1. calcium titanium oxide (CaTiO3) in R3m: rigid-ion Morse (force field) (remark: doubtful) volume 11.4 Å³ per atom [observed: CaTiO3 (Pnma): volume = 11.18 Å³/atom (diffraction)]
2. LaBiAl2O6 in R32: DFT (PBE) volume 11.2 Å³ per atom
3. Sn4S5Se2Te in Cm: PET-OMat-S (machine-learned potential) volume 26.5 Å³ per atom
4. NbSiC2 in Pm, +3.6% biaxial strain in the (001) plane: DFT (PBEsol) volume 12.2 Å³ per atom
5. gallium indium oxide (GaIn3O6) in R3: MACE-MPA-0 (machine-learned potential) volume 12.3 Å³ per atom
6. TaSe2 in P63/mmc: PBE+D3(BJ) volume 21.5 Å³ per atom [observed: volume = 21.58 Å³/atom (diffraction)]
7. DyCr2BP in Cmcm: DFT (PBE) volume 14.0 Å³ per atom
8. Ti3VO8 in Cm, -2% biaxial strain in the (001) plane: r2SCAN meta-GGA volume 11.6 Å³ per atom
9. Hf5CN4 in R-3m, -3.6% biaxial strain in the (0001) plane: PET-OMAD-S (machine-learned potential) volume 11.1 Å³ per atom
10. NaLiSb2F12 in R-3m: SevenNet-0 (machine-learned potential) volume 17.2 Å³ per atom
11. Sb2Se2Te in R-3m, +2% biaxial strain in the (0001) plane: PBE+D3(BJ) volume 28.3 Å³ per atom [observed: unstrained Sb2Se2Te (R3m): volume = 28.79 Å³/atom (diffraction)]
12. hafnium titanium iridium silicide (Hf2Ti5IrSi8) in Pm, +2.4% biaxial strain in the (010) plane: r2SCAN meta-GGA volume 15.5 Å³ per atom
13. Sr2CaMoO6 in I4/m: r2SCAN+D3(BJ) volume 13.6 Å³ per atom [observed: Sr2CaMoO6 (P21/c): volume = 13.79 Å³/atom (diffraction)]
14. Sn3Si5 in Amm2: GFN1-xTB (tight binding) volume 25.4 Å³ per atom
15. TiPN3 in Amm2: DFT (PBEsol) volume 12.7 Å³ per atom
16. NbO2 in C2/m: MACE-MPA-0 (machine-learned potential) volume 14.0 Å³ per atom [observed: NbO2 (I41/a): volume = 11.71 Å³/atom (diffraction)]
17. CoGeTe2 in C2/m: DFT-LDA volume 20.0 Å³ per atom
18. Hg2SeTe in P3m1, -2.4% uniaxial strain along [11-20]: DFT-LDA volume 30.8 Å³ per atom
19. SrBiNO2 in I4/mcm: MACE-MPA-0 (machine-learned potential) volume 15.5 Å³ per atom
20. H2MnFeO4 in Pmc21, -1% uniaxial strain along [010]: DFT (PBEsol) volume 8.0 Å³ per atom
21. InAlO3 in R3m: PBE+D3(BJ) volume 12.0 Å³ per atom
22. Tl2IBr in P4/mmm: DFT-LDA volume 36.2 Å³ per atom
23. GeSi3O8 in P-4m2: rigid-ion Morse (force field) volume 17.9 Å³ per atom
24. indium gallium aluminum telluride (InGa2AlTe4) in P3m1: PET-OMat-S+D3(BJ) (machine-learned potential) volume 31.2 Å³ per atom